We ran HSE12 on the (10-10) CoSnF6 surface (R-3) (6.0 Å thin film) and found that its maximum site-projected spin moment is 2.713 μ_B. When Cu_S× in copper disulfide (CuS2) (Pa-3) (simulation box of 24 atoms) is calculated with DFT (LDA) (remark: doubtful: the average over energy may be far from the value at the Fermi level itself, and can even change the other way), the DOS within ~0.4 eV of EF is 0.489 states/eV per atom. When Zn substituting for Ga (site 4 of 4) in Ga4Al2P3Sb3 (P3m1) (1 in 12) is calculated with DFT (LDA) (remark: doubtful: it includes the strain energy of another functional's geometry), the substitution energy is 0.11 eV. We ran DFT (r2SCAN) on Se_S (6-fold site) in Ta3S4 (P6_3/m) (sublattice concentration 1/16) and found that its substitution energy is 0.86 eV. When the (010) NiCu2Sn4 surface (C2/m) (10.3 Å thin film) is calculated with HSE12, the computed VBM–CBM gap is 0.00 eV. We ran DFT (r2SCAN) on a (100) slab of Y2Zn2Al (approximately 10 Å thick, indexed in the ordered unit cell, with La on the outermost Y sites) and found that its DOS within ~0.2 eV of EF is 0.967 states/eV per atom. When the (11-20) SnGe4S2Se3 surface (R3m) (5.9 Å thin film) is calculated with DFT (PBEsol) (remark: doubtful: the cells may differ in a second way, such as a distortion that only some of them made, so their differences needn't come from the stated change), the electron affinity is 4.19 eV. When Ni substituting for Ag in Ag2Zn7 (P-31m) (1 in 6) is calculated with DFT (r2SCAN), the DOS within ~0.4 eV of EF is 0.270 states/eV per atom. When W2B (I4/mcm) is calculated with hybrid DFT (HSE06), the DOS within ~0.4 eV of EF is 0.414 states/eV per atom. We ran hybrid DFT (HSE06) on V_Hf× in a sheet of hafnium triselenide (HfSe3) (simulation box of 32 atoms) (remark: doubtful) and found that its vacuum work function is 5.77 eV. When a (110) film of Sc2CoGa (about 9 Å thick) is calculated with hybrid DFT (HSE06) (remark: not the ground state), the DOS within ~0.2 eV of EF is 0.259 states/eV per atom, the spin polarization near the Fermi level is -21.21 % and the maximum site-projected spin moment is 1.797 μ_B. When CaBi2O6 (P-31m) is calculated with DFT (r2SCAN), the hole eff. mass (directional harmonic avg.) is 3.609 m0. When InGaAlN3 (Cc) is calculated with DFT (r2SCAN), the formation energy per atom is -0.78 eV/atom. We ran r2SCAN+D3(BJ) on a two-dimensional (2D) nanosheet of TiP2S6 (R3) (N = 2 layers) and found that its hole eff. mass (directional harmonic avg.) is 1.480 m0. When I substituting for Se (site 3 of 3) in Cu3PSe4 (Pmn21) (1 in 16) is calculated with hybrid DFT (HSE06) (remark: doubtful: it includes the strain energy of another functional's geometry), the substitution energy is 1.14 eV. When CoAl2 (P4/mmm) is calculated with DFT (r2SCAN), the lattice parameter a is 4.086 Å and the unit cell dimension c is 2.627 Å. When Mg2Y2Pd8Sn3Pb (Cm) is calculated with DFT (r2SCAN), the DOS within ~0.4 eV of EF is 0.400 states/eV per atom and the ΔE_mix vs. R-3m MgYPd4Sn2 and R-3m MgYPd4Pb2 is -2.815 meV per atom. We ran r2SCAN+rVV10 on Nb_Mg in Mg2PN3 (Cmc2_1) (sublattice concentration 1/12) and found that its computed maximum gap around the Fermi energy is 1.694 eV and its computed energy separation between the highest filled and lowest empty states is 0.882 eV. In experiments on undoped Mg2PN3 (Cmc21), the band gap is 5.0 eV (powder, diffuse reflectance). When the (100) ThAsS surface (P4/nmm) (6.0 Å thin film) is calculated with MACE-MPA-0 (machine-learned potential), the surface energy is 1.01 J m-2. When BiSb3SeTe5 (Pm) is calculated with rev-vdW-DF2, the formation energy per atom is -0.18 eV/atom. We ran hybrid DFT (HSE06) on La4AlIn3Se8 (Cm) and found that its mean In NN distance is 2.647 Å and its mean Al NN distance is 2.489 Å. We ran optB88-vdW on Fe_Cu in LaScCu4 (Cmmm) (sublattice concentration 1/16) (remark: doubtful: it includes the strain energy of another functional's geometry) and found that its substitution energy is 1.00 eV. When V_Sn× (next to 4 Se) in ZrSnSe2S2 (P-4) (24-site supercell, all Δμ = 0 relative to the elemental phases) is calculated with DFT (r2SCAN), the ΔEf is 2.73 eV. When AlInN2 (P4/mmm) is calculated with hybrid DFT (HSE06), the mass density is 6.625 g/cm3, the average nearest-neighbor distance is 2.199 Å, the mean bond length at the In site for 6-fold coordination is 2.200 Å and the mean bond length at the Al site for 6-fold coordination is 2.200 Å. When V_Sr× (next to 1 S and 5 Se) in ordered SrS0.25Se0.75 (P2/c) (simulation box of 32 atoms) is calculated with BEEF-vdW (remark: doubtful: the moment doesn't fit the electron count, so bands are partly filled on this k-mesh), the computed maximum gap around the Fermi energy is 2.431 eV and the computed energy separation between the highest filled and lowest empty states is 0.000 eV. When V_Ni× (next to 6 Al, 2 Cu and 4 Ni) in Ni3CuAl2 (Cmmm) (36-site supercell, all Δμ = 0 relative to the elemental phases) is calculated with DFT (r2SCAN), the ΔEf is 1.50 eV. We ran HISS on a two-dimensional (2D) nanosheet of NbMoS2Se2 (C2/m) (N = 2 layers) and found that its vacuum work function is 6.18 eV. We ran HSE12s on cubic inverse perovskite Ca3GeO and found that its computed VBM–CBM gap is 0.49 eV. As measured, Ca3GeO (Imma) has a band gap of 0.8 eV (powder, diffuse reflectance). When S_Se in Ba4BiSe2 (I4_1/amd) (sublattice concentration 1/8) is calculated with r2SCAN+SOC, the DOS within ~0.4 eV of EF is 0.646 states/eV per atom. We ran optB88-vdW on H_i× in SnSi13 (I-4m2) (simulation box of 28 atoms) and found that its computed energy separation between the highest filled and lowest empty states is 0.000 eV. We ran DFT (LDA) on a two-dimensional (2D) nanosheet of HfZrSSe3 (Cm) (N = 2 layers) and found that its computed min. direct gap is 0.485 eV. When the (110) surface of LuAu4 (I4/m) (14.1 Å film) is calculated with DFT (PBEsol), the surface energy is 1.38 J m-2.